First-principles data

PW91 run on cubic HfO2 (space group Fm-3m) finished: calculated smallest direct gap = 3.880 eV; vs lab value: HfO2 (monoclinic, P21/c): smallest direct gap = 5.61 eV (powder, 300 K, diffuse reflectance)
DFT-PBE run on LaSO (space group Cmce, no. 64) finished: calculated smallest direct gap = 1.974 eV